Formula & Space group & Case & Theory & Result & experiment \\
\hline
tetragonal copper mercury telluride CuHgTe$_2$ & I$\bar{4}$2d, No. 122 & - & r2SCAN & calculated band-gap energy 0.0 eV & - \\
orthorhombic ordered CaSe$_{0.8}$S$_{0.2}$ & Immm, No. 71 & - & HSE06 & calculated band-gap energy 3.0 eV & - \\
monoclinic barium manganese selenide BaMnSe$_3$ & C2/c, No. 15 & - & r2SCAN+rVV10 & formation enthalpy -1.4 eV/atom & - \\
tetragonal La-Au-In compound LaAu$_3$In$_4$ (111) surface & P4/mmm, No. 123 & - & r2SCAN & electron work function 4.0 eV & - \\
cubic sodium magnesium fluoride & - & - & diffusion Monte Carlo on cohesion (with LDA's fixed nodes, against r2SCAN+rVV10) & change in cohesive energy on going from DFT to diffusion QMC -0.07 eV/atom & - \\
Ba3SrSn2O6 & P-3m1 & - & r2SCAN & atomic volume 20 Å³ per atom & - \\
Mn2Co3Si & P63/mmc & (11-23) surface & r2SCAN & surface formation energy 2.3 J m-2 & - \\
tetragonal ZnBeGe$_2$N$_4$ & I$\bar{4}$, No. 82 & - & HSE06 & calculated direct band gap 3.83 eV & - \\
Tb2Se3 & Pnma & - & HSE06+D3 & atomic volume 23 Å³ per atom & - \\
layered perovskite distrontium ruthenate & I4/mmm, No. 139 & - & r2SCAN+DMFT at 600 K & proportion of states on the magnetic ions at that gap's poorer edge 0.00 % & - \\
orthorhombic strontium copper oxide SrCu$_2$O$_3$ & Cmmm, No. 65 & - & r2SCAN & net spin moment 0.0 μB per atom & - \\
rhombohedral lanthanum tin oxide La$_3$SnO$_6$ & R$\bar{3}$, No. 148 & - & HSE06 & calculated direct band gap 3.45 eV; density 6.02 g/cm3; energy above the lowest-energy combination of other phases 97 meV/atom & - \\
tetragonal NaBaTeF & P4/nmm, No. 129 & - & r2SCAN+rVV10 & net spin moment 0.0 μB per atom & - \\
hexagonal ScCo$_3$GeC & P6/mmm, No. 191 & - & r2SCAN & net spin moment 0.0 μB per atom & - \\
triclinic ordered Ga$_{1.5}$Al$_{0.5}$O$_3$ & P$\bar{1}$, No. 2 & - & HSE06 & calculated band-gap energy 4.6 eV & Ga1.5Al0.5O3 (alloy, monoclinic beta, C2/m): band gap 5.15 eV (film, XPS energy loss onset) \\
Bi5Fe2O12 & C2/m & - & r2SCAN+U, by a search for non-collinear orders & net magnetic moment (non-collinear calculation) 9.00 μB per formula unit & - \\